First-principles data

ordered In0.75Ga0.25P (space group P-43m)
functional: hybrid DFT (HSE06)
assured m*_DOS,h (HSE06): 0.98 m_0

Ga2TeSe2(110) surface (space group I41md)
functional: r2SCAN+rVV10
remark: may be polar
surface energy σ: 0.71 J m-2

Sr2FeTaO6 (space group P21/c)
functional: Meep, on r2SCAN with the gap of HSE06
extinction ratio of the wire-grid polariser at a wavelength of 248 nm: 12.3 dB
wire-grid polarizer transmittance at 248 nm: 65 %

La4Ti5Te3O24 (space group P1)
functional: r2SCANh, of the electrons alone, at long wavelengths
birefringence Δn: 0.207
refractive index (RI): 2.062

wurtzite CdTe (space group P63mc)
functional: r2SCAN+rVV10
aa component of the lattice thermal conductivity tensor at 300 K (BTE with r2SCAN force constants): 3.78 W/m-K
lattice thermal cond. κ_latt ∥ b (T = 300 K, r2SCAN, Boltzmann eq.): 3.78 W/m-K
c-axis κ_lat at 300 K from first-principles Boltzmann transport (r²SCAN): 4.04 W/m-K
Λ50 at 300 K (phonon BTE, r2SCAN): 83.3 nm
lattice contribution to the thermal conductivity at 300 K (directional average, single isotope per element, r2SCAN + BTE): 3.91 W/m-K
τ_4ph⁻¹/τ_tot⁻¹ for heat-carrying modes (r2SCAN-BTE, T = 300 K): 37.1 %
observed: CdTe (F-43m): thermal conductivity 7.5 W/(m K) (300 K), thermal conductivity 0.06 W/(cm K) (298 K, approximate value)

ZnNi3B4O10 (space group P1)
functional: Meep, on r2SCAN+U with the gap of HSE06
wire-grid ER (193 nm): 6.9 dB
TM transmittance of the wire grid at 193 nm: 64 %

Sr4Ta2O9 (space group P-3c1)
functional: DFT (r2SCAN)
aa component of the lattice thermal conductivity tensor at 300 K (BTE with r2SCAN force constants): 1.70 W/m-K
lattice thermal cond. κ_latt ∥ b (T = 300 K, r2SCAN, Boltzmann eq.): 1.70 W/m-K
c-axis κ_lat at 300 K from first-principles Boltzmann transport (r²SCAN): 2.08 W/m-K
Λ50 at 300 K (phonon BTE, r2SCAN): 10.0 nm
lattice contribution to the thermal conductivity at 300 K (directional average, single isotope per element, r2SCAN + BTE): 1.84 W/m-K
τ_4ph⁻¹/τ_tot⁻¹ for heat-carrying modes (r2SCAN-BTE, T = 300 K): 6.6 %

Zn2SiS4(112) surface (space group I-4)
functional: DFT (r2SCAN)
surface energy σ: 0.58 J m-2